Calculated properties

GGA-PBE run on ordered W0.875Mo0.125 (C2/m), uniaxial strain ∥ [010]: +1.6% finished: volume = 16.2 Å3/atom
GGA-PBE run on Ga3PAs2 (P3m1), P3m1 order with 33% unlike pairs finished: volume = 22.7 Å3/atom
PET-MAD-S 1.6 (machine-learned potential) run on As1 Ga1 In1 N1 (P3m1) finished: volume = 19.0 Å3/atom
PET-MAD-S 1.6 (machine-learned potential) run on Al2 N6 Sc3 Y1 (Cm), uniaxial strain ∥ [001]: -1% finished: volume = 11.3 Å3/atom
GGA-PBEsol run on ordered Sn0.5Si0.5O2 (C2) finished: volume = 18.1 Å3/atom
PET-OMat-S (machine-learned potential) run on indium antimonide (InSb), ε_biax = +2% in the (111) plane finished: volume = 37.5 Å3/atom; vs observed: unstrained InSb (F-43m): volume = 33.85 Å³/atom (diffraction)
PBE+U run on Fe1 Na1 O4 Ta1 (P4322) finished: volume = 12.7 Å3/atom
GGA-PBE run on ordered In0.75Al0.25P (R3m) finished: volume = 24.9 Å3/atom
PET-OMAD-S (machine-learned potential) run on hafnia (HfO2) (Pbcn) finished: volume = 12.0 Å3/atom; vs observed: HfO2 (P21/c): volume = 11.53 Å³/atom (diffraction)
PBEsol+U run on magnesium chromate (MgCrO4) (Cmcm) finished: volume = 12.2 Å3/atom; vs observed: volume = 11.78 Å³/atom (diffraction)
GGA-PBE run on Pd2 Pt1 (I4/mmm) finished: volume = 15.4 Å3/atom
MACE-MPA-0 (machine-learned potential) run on lithium niobate (LiNbO3) (C2/m) finished: volume = 12.7 Å3/atom; vs observed: LiNbO3 (R3c): volume = 10.55 Å³/atom (diffraction)
GGA-PBEsol run on Bi1 Li2 Nb1 O6 (R-3), uniaxial strain ∥ [0001]: -1.5% finished: volume = 11.2 Å3/atom
PET-MAD-S 1.6 (machine-learned potential) run on C49 titanium disilicide (Cmcm) finished: volume = 14.1 Å3/atom; vs observed: TiSi2 (Fddd): volume = 14.14 Å³/atom (diffraction)
MACE-MPA-0 (machine-learned potential) run on Cu1 Mn1 P1 (P4/nmm) finished: volume = 11.6 Å3/atom
r²SCAN run on Ag1 Al12 Ni1 Rh2 (I4/mmm), at p = 4 GPa finished: volume = 14.5 Å3/atom
LDA run on C5 Ge2 Si5 (Cm), at p = 16 GPa finished: volume = 11.3 Å3/atom
GGA-PBE run on WMoO6 (Amm2), +1.5% uniaxial strain along [010] finished: volume = 14.6 Å3/atom
GGA-PBEsol run on antimony (Sb) (P4/mmm) finished: volume = 28.7 Å3/atom; vs observed: Sb (R-3m): volume = 30.21 Å³/atom (299 K, diffraction)
PET-OMat-S+D3(BJ) (machine-learned potential) run on Ge1 O8 Si1 Zr2 (I-4) finished: volume = 10.2 Å3/atom
GGA-PBEsol run on Co1 Pt2 Rh1 (C2/m) finished: volume = 13.7 Å3/atom
GGA-PBE run on Cd1 O3 Zn2 (Cm) finished: volume = 13.8 Å3/atom
PET-OMat-S (machine-learned potential) run on Cr1 Ge2 Hg2 (Imm2) finished: volume = 22.9 Å3/atom
SevenNet-0 (machine-learned potential) run on Bi1 Si3 (Im-3m), ε_biax = +1% in the (001) plane finished: volume = 21.2 Å3/atom